Simulation summary

## Ti-Al-Co compound Ti2Al3Co3 (#166)
AM05 results
remark: doubtful: it includes the strain energy of another functional's geometry
E_form: -0.35 eV per atom

## tantalum niobium carbide (Ta4Nb2C3) (#156)
DFT-LDA results
remark: doubtful: it includes the strain energy of another functional's geometry
E_form: -0.59 eV per atom

## ordered SnS0.5Se0.5, 2D form
GGA-PBEsol results
E_form: -0.37 eV per atom

## Sr-Ag compound SrAg3 (#62)
HSE results
E_form: -0.20 eV per atom

## cubic antiperovskite OSiSr3
r²SCAN results
E_form: -1.49 eV per atom

## rubidium tetrachloroaurate(III) (RbAuCl4) (#14)
PET-OMAD-S+D3(BJ) (machine-learned potential) results
E_form: -1.03 eV per atom
measured: RbAuCl4 (C2/c): formation enthalpy -614 kJ/mol (isoperibol solution calorimetry)

## α-cristobalite silicon dioxide (#92)
SevenNet-0 (machine-learned potential) results
E_form: -2.85 eV per atom
measured: formation enthalpy -908.3 kJ/mol, or -3.138 eV/atom (298 K)

## strontium nickel oxide (SrNi2O3) (#65)
LAK results
remark: doubtful: it includes the strain energy of another functional's geometry
E_form: -1.79 eV per atom

## ordered Ca2Sn0.5Ge0.5S3 (#12)
SevenNet-l3i5 (machine-learned potential) results
E_form: -1.49 eV per atom

## Ag-Au-Ga compound Ag2AuGa4 (#12)
GGA-PBEsol results
E_form: -0.07 eV per atom

## Pt-Hg-Cu compound PtHg4Cu3 (#47)
PET-OMAD-S (machine-learned potential) results
E_form: 0.07 eV per atom

## AsGeNiZr (#129)
GGA-PBEsol results
E_form: -0.78 eV per atom